Simulation summary

We ran r2SCAN+U on La4Cu4O9 [Pm] and found that its modulus of rigidity is 28 GPa and its E is 77 GPa.

We ran the RPA on the volume (on r2SCAN's orbitals) on H<sub>6</sub>IrK<sub>2</sub>Li [No. 164] and found that its RPA equilibrium volume is 13.59 A^3/atom.

We ran r2SCAN+rVV10 on KGa2Te6Cl9 [P1] and found that its bulk elastic modulus is 9 GPa.

We ran r2SCAN meta-GGA on the (001) surface of Th2Se3 [P-4m2] and found that its WF is 3.48 eV.

We ran r2SCAN+rVV10 on Ca1 La1 Po4 Y1 [Cm] and found that its modulus of rigidity is 18 GPa and its E is 44 GPa.

We ran r2SCAN meta-GGA on CuNiV<sub>2</sub> [No. 11] and found that its largest site-resolved magnetic moment is 1.09 μB, its μ<sub>0M</sub> is 0.03 T and its absolute DOS spin polarization at E<sub>F</sub> is 6 %.

When Ni8Ga7Ge [R3] (double counting: fixed, bands: r2scan, kelvin: 600) is calculated with r2SCAN+DMFT at 600 K with a fixed double counting, paramagnetic, the paramagnetic DMFT band gap is 0.0 eV, the DFT+DMFT mass enhancement factor is 1.21, the DMFT Sommerfeld coefficient C<sub>el</sub>/T per formula unit is 8.8 mJ/(mol K²), the largest long-lived local moment along one axis in paramagnetic DMFT is 0.04 μB and the largest instantaneous local magnetic moment along one axis from DMFT is 0.98 μB.

When Bi<sub>2</sub>Mg<sub>8</sub>Te<sub>5</sub> [No. 5] (carriers: holes) is calculated with PBEsol, with the gap widened to HSE06's, the electronic dielectric constant with a scissor shift to the HSE06 band gap is 6.3 and the static relative permittivity ε<sub>r</sub> with the bandgap opened to match HSE06 is 9.7.

We ran HSE06 hybrid DFT on As<sub>2</sub>S<sub>2</sub>Te [No. 36] and found that its theoretical direct gap E<sub>g</sub>^dir is 1.73 eV and its theoretical SOC-corrected band gap is 1.61 eV.

We ran r2SCAN meta-GGA on AgAl<sub>2</sub>Cr [No. 225] and found that its average volume per atom is 15.6 A^3/atom.

When Ga2GeO5 [P21/c] (no spin) is calculated with r2SCAN meta-GGA, the formation energy is -1.97 eV/atom.

When GeY<sub>4</sub> [No. 14] is calculated with r2SCAN meta-GGA (remark: the magnetic order is undecided), the largest site-resolved magnetic moment is 0.40 μB, the μ<sub>0M</sub> is 0.14 T and the absolute DOS spin polarization at E<sub>F</sub> is 5 %.

We ran r2SCAN+rVV10 on ordered Ge<sub>0.4</sub>Si<sub>0.6</sub>Se [No. 71] and found that its average volume per atom is 24.1 A^3/atom.

We ran r2SCAN+rVV10 on AgSbTe [No. 62] and found that its bulk elastic modulus is 41 GPa.

When Fe<sub>5</sub>N [No. 55] is calculated with r2SCAN meta-GGA, the largest site-resolved magnetic moment is 3.06 μB, the μ<sub>0M</sub> is 2.38 T, the absolute DOS spin polarization at E<sub>F</sub> is 61 % and the energy of the lowest non-ferromagnetic order relative to the ferromagnetic state is 47 meV per magnetic atom.

We ran r2SCAN meta-GGA on FeNi2Cu [P4/mmm] and found that its modulus of rigidity is 80 GPa and its E is 210 GPa.

When La2SiN2S2 [P21] is calculated with r2SCAN+rVV10, the net magnetic moment μ is 0.00 Bohr magnetons per atom.

When C<sub>3</sub>Cr<sub>4</sub>Nb<sub>2</sub> [No. 11] is calculated with r2SCAN meta-GGA, the ρ<sub>calc</sub> is 6.79 g/cc, the energy above the convex hull of competing phases is 66 meV per atom, the cohesive energy of the solid is 5.74 eV/atom and the DOS(E<sub>F</sub>) is 0.25 per eV per atom.

When the ordered W<sub>0.8</sub>Mo<sub>0.2</sub>(121) surface [No. 87] is calculated with r2SCAN meta-GGA, the WF is 4.81 eV.

We ran r2SCAN meta-GGA on Ag<sub>4</sub>CaO<sub>3</sub> [No. 166] and found that its average volume per atom is 14.3 A^3/atom.

We ran r2SCAN meta-GGA on Ca<sub>5</sub>ClCs<sub>2</sub>F<sub>11</sub> [No. 65] and found that its net magnetic moment μ is 0.00 Bohr magnetons per atom.

We ran r2SCAN meta-GGA on Dy2PdGeO6 [C2/c] (remark: 4f levels left out) and found that its theoretical bandgap energy is 2.15 eV.

We ran r2SCAN+rVV10 on Cd<sub>2</sub>Ga<sub>3</sub>P<sub>3</sub>Se<sub>2</sub> [No. 5] and found that its net magnetic moment μ is 0.00 Bohr magnetons per atom.

We ran r2SCAN meta-GGA on AlN<sub>5</sub>Zr<sub>3</sub> [No. 187] and found that its ρ<sub>calc</sub> is 5.17 g/cc, its energy above the convex hull of competing phases is 299 meV per atom and its cohesive energy of the solid is 6.42 eV/atom.

We ran r2SCAN meta-GGA on BaCo<sub>2</sub>N<sub>3</sub>Nb [No. 115] and found that its net magnetic moment μ is 0.00 Bohr magnetons per atom.

We ran r2SCAN+rVV10 on Pt<sub>2</sub>Se<sub>4</sub>Te [No. 2] and found that its theoretical bandgap energy is 0.17 eV.

We ran r2SCAN meta-GGA on the Ga<sub>3</sub>Pd<sub>4</sub>Y(10-11) surface [No. 146] and found that its γ<sub>surf</sub> is 1.11 J m⁻².

We ran r2SCAN meta-GGA on AgCoGe<sub>2</sub>Sn [No. 59] and found that its average volume per atom is 17.6 A^3/atom.

When Mn<sub>3</sub>Na<sub>2</sub>O<sub>6</sub>Si [No. 162] is calculated with r2SCAN+U, the average volume per atom is 11.0 A^3/atom.

When BaCu<sub>2</sub>S<sub>3</sub>Sr [No. 160] is calculated with r2SCAN meta-GGA, the ρ<sub>calc</sub> is 4.77 g/cc, the energy above the convex hull of competing phases is 89 meV per atom and the cohesive energy of the solid is 4.35 eV/atom.

When Bi2O3 [R-3] is calculated with r2SCAN meta-GGA, the average volume per atom is 31.9 A^3/atom. When Bi2O3 (P-421c) is measured, the volume is 16.91 Å³/atom (diffraction).

When FeHfZrS5 [P21/m] is calculated with r2SCAN+rVV10, the theoretical direct gap E<sub>g</sub>^dir is 0.13 eV.